First-principles data

| compound | space group | case | functional | remark | result | experiment |
|---|---|---|---|---|---|---|
| PtCoO2 delafossite | - | (11-20) surface, film thickness 8.6 Å | MACE-MPA-0 (machine-learned potential) | - | surface energy 0.98 J m⁻² | - |
| trigonal cadmium mercury beryllium sulfide (CdHgBe2S4) | P3m1 | - | PET-OMat-S+D3(BJ) (machine-learned potential) | - | heat of formation -0.63 eV per atom | - |
| K2NiF4-type Cs2CdCl4 | - | (100) surface, film thickness 5.4 Å | PET-OMat-S (machine-learned potential) | - | surface energy 0.10 J m⁻² | - |
| Li3InGa | R3m | (11-20) surface, 11.5 Å film | RPBE | - | WF 3.49 eV | - |
| iridium phosphide (Ir2P) | - | (111)-oriented film, ≈10 Å thick, Ir → Ru substitution at the outermost Ir sites | PBE | - | WF 4.60 eV | - |
| monoclinic magnesium zinc oxide (MgZn3O4) | Pm | nitrogen dopant on an oxygen site (site 4 of 4), 12.5% N substitution | PBE | - | calculated HOMO-LUMO gap 0.000 eV | - |
| trigonal yttrium scandium indium nitride (YScInN3) | P3m1 | neutral interstitial nitrogen, supercell of 24 atoms | PBEsol | - | maximum host-atom displacement Δr_max 0.586 angstrom | - |
| 3C-Ag | - | - | PET-OMAD-S (machine-learned potential) | - | atomic volume 16.6 Å³/atom | volume = 17.05 Å³/atom (293 K, diffraction) |
| tetragonal titanium tantalum niobium carbide (TiTaNbC3) | I4mm | (110) surface, film thickness 4.4 Å | PBE | - | N(E) within ~0.2 eV of E_F 0.406 states/eV per atom | - |
| monoclinic In6PAs5 | Cm | neutral vacancy on the arsenic sublattice (site 2 of 5), 36-atom cell, μ_i = μ_i(pure element) | LDA | doubtful: it includes the strain energy of another functional's geometry | formation energy E_f 2.69 eV | - |
| HfSnSiGeO8 | I-4m2 | neutral O vacancy (2-fold site), 24-atom cell, from the pure elements | r²SCAN | doubtful | formation energy E_f 6.02 eV | - |
| VMoN2 | P-6m2 | (11-20) surface, 8.5 Å film | PBEsol | - | WF 4.38 eV | - |